Compound & Space group & System & Functional & Theoretical band gap E$_{g}$ [eV] & experimental value \\
\hline
PtGa$_{2}$ & I4/mcm, No. 140 & - & r2SCAN & 0.00 & PtGa2 (CaF2 type, Fm-3m): band gap 0 eV (a metal, no gap) \\
ordered W$_{3}$Ga$_{0.5}$Al$_{0.5}$ & Pm$\bar{3}$, No. 200 & - & PBE & 0.00 & - \\
ordered GaSe$_{0.5}$S$_{0.5}$ & P$\bar{6}$m2, No. 187 & - & PBE+D3 & 1.00 & - \\
Cd$_{2}$Zn$_{2}$STe$_{3}$ & Cm, No. 8 & lattice fixed to that of Mg$_{2}$Zn$_{2}$STe$_{3}$ & PBE0@PBE & 2.06 & - \\
WS2 & P63/mmc & +2.4% biaxial strain in the (0001) plane, other dimensions held & PBE0@PBE & 1.96 & unstrained WS2 (2H, P63/mmc): band gap 1.35 eV \\
BiTaF8 & Cmmm & at 1.5 GPa & LDA & 2.94 & - \\
CdZnW$_{2}$O$_{8}$ & P2, No. 3 & - & PBEsol & 2.89 & - \\
ZrGeSi & C2/c & -3.6% uniaxial strain along [001] & PBE & 0.00 & - \\